DFT results

With AM05, we obtain for Ir₂PtNi [I-4m2, No. 119] (+0.75% equibiaxial strain in (001)) a DOS near EF (about ±0.2 eV) of 1.171 states/eV per atom, a ⟨vF⟩ of 3.380 10⁵ m/s, an E(ε) − E(0) of 2.256 meV atom⁻¹ and a mean in-plane normal stress in the tension-positive convention of 3.678 GPa. With LDA, we obtain for In₅GaSe₃S₃ [P3m1, No. 156] (+0.75% equibiaxial strain in (0001)) an E(ε) − E(0) of 0.855 meV atom⁻¹ and a mean in-plane normal stress in the tension-positive convention of 0.697 GPa. With LDA, we obtain for SnSiO₄ [Cmmm, No. 65] (at p = 15 GPa) a theoretical direct band gap of 2.801 eV. Calculations on Sc3VO4Br4 [Fmm2] (at 1.5 GPa) with DD-RSH-CAM yield a net magnetic moment μ of 0.2 Bohr magnetons per atom. With HSE06, we obtain for Y₃Cu₂Ag [P4/mmm, No. 123] (using the Y₃Au₂Ag cell parameters) a theoretical E_gap of 0.0 eV. Calculations on Ir₂CuZn [P4mm, No. 99] with PBEsol (remark: without LO-TO splitting) yield a highest Γ-point phonon frequency of 229 cm⁻¹. With HSE06, we obtain for Mg₂Nb₂O₇ [C2/m, No. 12] a V/N of 13 Å³ per atom. Calculations on Bi₃SbSe₃Te₃ [R3m, No. 160] with rVV10 yield an E_form of -0.3 eV per atom. With MS-PBEl, we obtain for Li₃N [Pm-3m, No. 221] (+1.5% strain applied along the [001] axis) an E(ε) − E(0) of 0.414 meV atom⁻¹ and a uniaxial stress (tension positive) of 1.291 GPa. With HSE06, we obtain for PbSnO3 [C2/m] a theoretical E_gap of 3.1 eV. In the lab, PbSnO3 (Fd-3m) shows a band gap of 2.8 eV (powder, UV-vis diffuse reflectance). Calculations on TaPd2 [Immm] (+2.4% biaxial strain in the (001) plane) with optPBE-vdW yield a theoretical E_gap of 0.0 eV. Calculations on SrPbFeBiO₆ [F-43m, No. 216] with r²SCAN (remark: not the ground state; doubtful: the run may have ended in a false, metastable or unconverged electronic or spin state) yield a DOS near EF (about ±0.2 eV) of 0.113 states/eV per atom, an electron spin polarization in an energy window around EF of 44.04 % and a largest single-site spin moment (m_max) of 2.830 Bohr magnetons.